DFT-LDA predicts that SnGeSi$_{2}$O$_{8}$ (#5) has a computed band gap of 3.34 eV.
HSE03 predicts that Li$_{2}$MnO$_{2}$ (#164) has a computed band gap of 3.64 eV.
GGA-PBEsol gives GeSiO4 (Cmmm) (+1% biaxial strain in the (001) plane) a computed band gap of 2.91 eV.
GGA-PBE predicts that vanadium monoxide (#139) (+3.6% shear strain between [110] and [001]) has a computed band gap of 0.00 eV.
PBE+D3(BJ) predicts that beta-NaS (P63/mmc) (at 6 GPa) has a computed band gap of 1.36 eV.
r2SCAN meta-GGA gives beta-copper(I) bromide (#186) a computed band gap of 0.97 eV. When CuBr (γ, cubic, F-43m) is measured, the band gap is 3.08 eV (direct, at low temperature).
PBE0@PBE gives cesium germanium triiodide (#127) a computed band gap of 1.79 eV. Experiment gives CsGeI3 (phase not stated) a band gap of 1.63 eV (direct).
DFT-LDA predicts that WMoS$_{2}$Se$_{2}$ (#156) (+1% biaxial strain in the (0001) plane) has a computed band gap of 0.25 eV. As measured, WMoS2Se2 (alloy, P63/mmc) has an optical gap of 1.74 eV (nanostructure, UV-Vis absorbance).
GGA-PBE predicts that PbRuAs$_{2}$ (#160) has a computed band gap of 0.00 eV.
HSE06 hybrid DFT predicts that ScGe2SbTe5 (P3m1) has a computed band gap of 0.64 eV.
HSE06@PBE gives Al$_{2}$SeS (#187) (on the lattice of Ga2SeS) a computed band gap of 1.71 eV.
HSE06@PBE gives NaO4I (I41/a) (+2.4% uniaxial strain along [110]) a computed band gap of 3.96 eV.
r2SCAN meta-GGA gives YAl$_{3}$O$_{6}$ (#12) a computed band gap of 5.12 eV.
AM05 gives AlB2-type TiB2 (P6/mmm) (+3.38% shear strain between [0001] and [1-100]) a computed band gap of 0.00 eV. Experimentally, unstrained TiB2 (P6/mmm) has a band gap of 0 eV (a metal, no gap).
GGA-PBEsol predicts that In$_{5}$GaAs$_{6}$ (#115) (at 1 GPa) has a computed band gap of 0.00 eV.
HSE06@PBE gives MgZn$_{2}$O$_{3}$ (#186) (+3% biaxial strain in the (10-10) plane) a computed band gap of 2.84 eV. Experimentally, MgZn2O3 (alloy, P63mc) has a band gap of 3.99 eV (film, optical transmission).